Calculated properties

MACE-MPA-0+D3(BJ) (machine-learned potential) predicts that LaLu5ScAlO12 (space group Cm) has a volume of 13.0 Å³/atom.
PBE+D3 gives Sr5Al9 (space group R-3m) (remark: doubtful: it includes the strain energy of another functional's geometry) a formation energy of -0.29 eV/atom.
DFT-PBE predicts that the L11 CuPt(10-10) surface (space group #166) (4.7 Å thick layer) has a density of states within about 0.2 eV of the Fermi level of 0.898 states/eV per atom.
DFT-PBE gives Si_B in Al3BN4 (space group #36) (1/8 substitution) a lattice constant a of 6.056 Å, a lattice constant b of 10.47 Å, a lattice constant c of 4.784 Å, a mean distance from the doped site to its 4 nearest neighbours of 1.777 Å and a change in volume per atom of 1.365 %.
DFT-r2SCAN predicts that a two-dimensional crystal of ordered WS1.5Se0.5 (space group #8) (1L) (remark: doubtful) has an ionization potential of 5.53 eV.
PET-OMat-S (machine-learned potential) gives AlInS3 (space group #161) a shear modulus (Hill average) of 34.59 GPa, a Young's modulus (Hill average) of 90.64 GPa, an elastic constant C11 of 138.1 GPa, an elastic constant C12 of 66.05 GPa, an elastic constant C13 of 46.13 GPa and an elastic constant C33 of 126.8 GPa.
DFT-PBEsol gives the ZnBe3S2Se2(11-20) surface (space group #160) (9.0 Å thick layer) a surface energy of 0.42 J/m2.
PET-OMat-S (machine-learned potential) gives the (110) surface of zinc-blende GaN (space group F-43m) (11.3 Å film) a surface energy of 1.74 J/m2.
revPBE gives a (110) slab of PbCdPt (with a thickness of about 9 Å) a work function of 4.02 eV.
MACE-MPA-0+D3(BJ) (machine-learned potential) predicts that neutral S_i in ordered Sb2S1.5Te1.5 (space group #2) (supercell size: 30 atoms, reference: pure elements) has a formation energy of 1.50 eV.
SevenNet-l3i5+D3(BJ) (machine-learned potential) predicts that BiSb3O4Br4 (space group #107) has a volume of 20.2 Å³/atom.
PET-OMat-S (machine-learned potential) predicts that neutral V_In in InAlSc2N4 (space group #25) (32-atom supercell, -1.6% in-plane biaxial strain, (001)-oriented in the ordered crystal's frame, pure-element reservoirs) has a formation energy of 3.70 eV.
MS2 gives a two-dimensional crystal of ReVSe3S (remark: doubtful) an electron affinity of 4.20 eV.
DFT (LDA) predicts that a two-dimensional crystal of BiSbTe3 (space group #160) (2 monolayers) has a calculated smallest direct gap of 0.499 eV.
DFT-PBEsol gives diiron arsenide (space group #129) a volume of 12.3 Å³/atom. Experiment gives it a volume of 13.10 Å³/atom (diffraction).
r2SCAN+D3(BJ) predicts that PbSnI6 (space group R3) has a calculated band gap of 0.96 eV.
rSCAN gives HfCo2Si2 (space group #139) a density of states within about 0.4 eV of the Fermi level of 0.477 states/eV per atom.
DFT-PBE gives the zincblende gallium(III) antimonide(110) surface (17.3 Å thick layer) an ionization potential of 4.32 eV. Experiment gives it an ionisation energy of 4.91 eV ((110) face).
DFT-PBEsol predicts that the BiCuS2(100) surface (space group #62) (9.2 Å thick layer) has an electron affinity of 4.01 eV.
DFT-PBE predicts that copper (space group #225) has a density of states within about 0.4 eV of the Fermi level of 0.280 states/eV per atom.
PET-MAD-S 1.6 (machine-learned potential) gives LuYB4C4 (space group #83) a transverse speed of sound in a polycrystal of 4.158 km/s and an elastic Debye temperature of 636.7 K.
DFT-PBE predicts that the GaAlIn2P4(010) surface (space group #8) (4.0 Å thick layer) has an electron affinity of 3.64 eV.
DFT (LDA) predicts that the Ga3PAs2(010) surface (space group #44) (6.0 Å thick layer) has a calculated band gap of 0.40 eV.
DFT-PBE predicts that the Pt2Si3(0001) surface (space group #194) (18.0 Å thick layer) (remark: doubtful: it includes the strain energy of another functional's geometry) has a surface energy of 1.16 J/m2.